DFT results

crystal, space group, theory, cell volume per atom [Å³ per atom], experimental value
trigonal CuAlO2, P3m1, DFT-LDA, 11, CuAlO2 (R-3m): volume 10.04 Å³/atom (diffraction)
rhombohedral IrCu2Al, R3m, DFT (PBEsol), 13, -